compound & symmetry & system & method & remark & result & measured \\
\hline
In$_{2}$PSb & R3m & - & PET-MAD-S 1.6 (machine-learned potential) & - & bulk modulus 52 GPa & - \\
Cd$_{2}$HgSnS$_{4}$ & Pmm2 & - & r2SCAN & without LO-TO splitting & highest zone-center phonon 275 cm-1 & - \\
Cs$_{2}$TeO$_{4}$ & I$\bar{4}$2m & - & SCAN+rVV10 & - & volume 33 Å³/atom & - \\
CO$_{2}$ & Pnma & under 2 GPa pressure & r²SCAN+D3(BJ) & - & lattice constant a 8.668 Å; lattice constant b 4.870 Å; lattice constant c 3.474 Å; density 1.993 g/cm³; mean distance to the nearest neighbour 1.159 Å; shortest distance from O to its first shell of neighbours 1.159 Å & CO2 (solid, Pa-3) at ambient pressure: density 1.53 g/cm³ (solid) \\
GaAlAs$_{2}$ & Pmn2$_{1}$ & - & DD-PBE0 & - & calculated smallest direct gap 1.659 eV & - \\
SiTiN$_{2}$O & I4mm & - & r2SCAN & - & density 3.236 g/cm³; mean distance to the nearest neighbour 1.760 Å; lattice constant a 3.565 Å; lattice constant c 9.689 Å; mean distance from the Si site to its 5 nearest neighbours 1.819 Å & - \\
Si$_{3}$As$_{4}$ & P6$_{3}$/m & - & PBE0 & - & volume 24 Å³/atom & - \\
GaS & R$\bar{3}$m & - & r²SCAN+D3(BJ) & doubtful: two programs disagree under rev-vdW-DF2 & lattice thermal conductivity along the c axis at 300 K 2.362 W/(m K) & GaS (P63/mmc): thermal conductivity 10 W/(m K) (single crystal, in the basal plane, 295 K, steady-state heat flow) \\
Li$_{2}$HfO$_{3}$ & Cmmm & - & SevenNet-0+D3(BJ) (machine-learned potential) & - & formation energy -2.9 eV/atom & Li2HfO3 (monoclinic, C2/c): formation enthalpy -1774 kJ/mol, or -3.0644 eV/atom (298 K) \\
KMg$_{2}$Cd$_{2}$As$_{3}$ & R$\bar{3}$m & - & TM & - & volume 25 Å³/atom & - \\
SnGeO$_{4}$ & I$\bar{4}$m2 & (001) biaxial strain, ε$_{∥}$ = +2%, ε$_{⊥}$ = 0 & HSE06 & - & calculated smallest direct gap 3.394 eV & - \\
HfTiPd2Cu2Al2 & P-4m2 & - & PBEsol & - & elastic constant C33 185.2 GPa; elastic constant C44 76.93 GPa; Poisson's ratio (Hill average) 0.375; longitudinal speed of sound in a polycrystal 5.001 km/s; transverse speed of sound in a polycrystal 2.236 km/s; elastic Debye temperature 306.8 K & - \\
CsAt & Pm$\bar{3}$m & - & r²SCANh & - & volume 52 Å³/atom & - \\
Sr$_{2}$Zn$_{2}$Al & Immm & - & PBEsol & - & lattice constant a 4.487 Å; lattice constant b 5.721 Å; lattice constant c 9.919 Å; density 4.343 g/cm³; mean distance to the nearest neighbour 2.900 Å & - \\
Sr$_{2}$AuCu & Fm$\bar{3}$m & - & PBEsol & - & density of states within about 0.2 eV of the Fermi level 0.736 states/eV per atom; mean Fermi velocity 5.773 10⁵ m/s; shear modulus (Hill average) 19.50 GPa; Young's modulus (Hill average) 50.25 GPa; elastic constant C11 63.56 GPa; elastic constant C12 27.65 GPa & - \\
body-centered cubic Li & - & - & rev-vdW-DF2 & - & density of states within about 0.2 eV of the Fermi level 0.484 states/eV per atom; mean Fermi velocity 8.309 10⁵ m/s & - \\